First-principles data

compound & space group & case & experimental value & theory & remark & result \\
\hline
BePO$_{3}$ & - & freestanding sheet & - & DFT-HSE06 & - & CBM depth below vacuum 2.83 eV \\
NbTiSr$_{2}$O$_{6}$ & #87 & uniaxial [100] strain of +2%, laterally clamped & - & DFT-r2SCAN & - & mean nearest-neighbour distance 2.142 angstrom; shortest Sr nearest-neighbour distance 2.733 angstrom; largest Sr–ligand distance in the first coordination shell 2.924 angstrom \\
Rb2PtS2 & Immm & - & volume = 26.33 Å³/atom (diffraction) & DFT-PBE & - & volume 27.2 Å^3/atom \\
ZrNbPb$_{2}$O$_{6}$ & #123 & (001) in-plane biaxial strain of +2% & - & DFT-PBE & - & out-of-plane strain normal to (001) -1.365 % \\
Zn$_{3}$MgO$_{4}$ & #160 & +1% [1$\bar{1}$00] uniaxial strain & - & DFT-PBEsol & - & unit-cell parameter a 3.249 angstrom; lattice parameter c 31.43 angstrom; density 4.969 g/cm3; mean nearest-neighbour distance 1.973 angstrom; shortest Mg nearest-neighbour distance 1.965 angstrom; largest Mg–ligand distance in the first coordination shell 1.978 angstrom \\
HgCdSeTe & #160 & P = 1 GPa & - & DFT (LDA) & without LO-TO splitting & maximum zone-center phonon frequency (no LO-TO splitting) 175 cm^-1 \\
AlGaSc$_{2}$O$_{6}$ & #8 & - & - & DFT-PBE & - & shortest Sc nearest-neighbour distance 1.992 angstrom; largest Sc–ligand distance in the first coordination shell 2.402 angstrom \\
Ge4SSeTe2 & - & 2D slab, +2% biaxial strain in its plane & - & DFT-PBE & - & effective mass of electrons 0.23 m_0 \\